Within PBE, ordered In0.5Ga0.5N [No. 156] (-0.5% uniaxial strain along [0001]) is found to have a volume of 14 Å³ per atom. Within PET-MAD-S 1.6 (machine-learned potential), Y3AlN4 [No. 139] (Immm order with 50% unlike pairs) is found to have a volume of 14 Å³ per atom. Within SevenNet-l3i5+D3(BJ) (machine-learned potential), In5GaSe5S [P3m1] (+1.5% uniaxial strain along [1-100]) is found to have a volume of 28 Å³ per atom. Within PBE, ZrNi4P2 [P42/mnm] is found to have a volume of 12 Å³ per atom. Within PET-MAD-S 1.6+D3(BJ) (machine-learned potential), InGa2Sb3 [No. 8] is found to have a volume of 30 Å³ per atom. Y3InC [No. 221] (+2.4% biaxial strain in the (110) plane) was studied in optB88-vdW, where its volume equals 24 Å³ per atom. Within rigid-ion Morse (force field), monoclinic ZrO2 [P21/c] (+3% biaxial strain in the (001) plane) is found to have a volume of 12 Å³ per atom. Experiment gives unstrained ZrO2 (P21/c) a volume of 11.74 Å³/atom (diffraction). La2ScAlSe6 [P4/mmm] was studied in r2SCAN, where its volume equals 25 Å³ per atom. Cu3PSb [No. 25] was studied in PET-OMat-S (machine-learned potential), where its volume equals 17 Å³ per atom. Within LAK, Y2AgGa [No. 123] (at 6 GPa) is found to have a volume of 23 Å³ per atom. Sc2GeSiO7 [Cm] (at 4 GPa) was studied in rigid-ion Morse (force field), where its volume equals 12 Å³ per atom. aluminum orthotantalate (AlTaO4) [No. 65] was studied in MACE-MPA-0 (machine-learned potential), where its volume equals 11 Å³ per atom. When AlTaO4 (C2/m) is measured, the volume is 11.73 Å³/atom (diffraction). Ba2ZrTiO6 [No. 99] (+3% biaxial strain in the (001) plane) was studied in rigid-ion Morse (force field) (remark: doubtful), where its volume equals 14 Å³ per atom. wurtzite-derived zinc silicon nitride was studied in optB88-vdW, where its volume equals 11 Å³ per atom. Fe3Co8Pd [P2/m] (-1% biaxial strain in the (010) plane) was studied in PBEsol, where its volume equals 11 Å³ per atom. Within PBEsol, CoNi2Si6 [No. 71] is found to have a volume of 13 Å³ per atom. HgB2TiO6 [No. 148] was studied in PBEsol, where its volume equals 10 Å³ per atom. Within GFN1-xTB (tight binding), ordered In0.5Ga0.5As [No. 156] is found to have a volume of 25 Å³ per atom. stannite Ag2ZnSnTe4 (-1.5% uniaxial strain along [001]) was studied in PBE, where its volume equals 34 Å³ per atom. CSi5 [No. 156] was studied in GFN1-xTB (tight binding), where its volume equals 18 Å³ per atom. Within GFN1-xTB (tight binding), beryllium telluride (BeTe) [No. 225] is found to have a volume of 17 Å³ per atom. Li2NbAsO6 [No. 146] was studied in SevenNet-l3i5 (machine-learned potential), where its volume equals 11 Å³ per atom. Within rVV10, FeSb2 [Pnnm] (started as Pnn2) is found to have a volume of 21 Å³ per atom. Experiment gives it a volume of 20.32 Å³/atom (diffraction). Within PBE+U, Eu2Zn3Si [No. 26] is found to have a volume of 22 Å³ per atom. Within PBE, Sn2Si3C2Ge3 [No. 160] is found to have a volume of 20 Å³ per atom. Within PBEsol, SnSiO4 [R-3m] is found to have a volume of 22 Å³ per atom. Within PBE, C15 lanthanum dialuminide is found to have a volume of 23 Å³ per atom. rutile nickelous fluoride was studied in PBE, where its volume equals 11 Å³ per atom. In experiments on it, the volume is 11.11 Å³/atom (diffraction). Within PBE, InBAsSb [No. 160] is found to have a volume of 24 Å³ per atom. AlN [F-43m] (+2% uniaxial strain along [001]) was studied in PBE, where its volume equals 11 Å³ per atom. Measurements on unstrained AlN (P63mc) find a volume of 10.43 Å³/atom (diffraction). Within PBE, tin(II) bromide iodide (SnIBr) [No. 129] is found to have a volume of 37 Å³ per atom. Within r2SCAN, palladium (Pd) [No. 225] is found to have a volume of 15 Å³ per atom. In experiments on it, the volume is 14.71 Å³/atom (diffraction).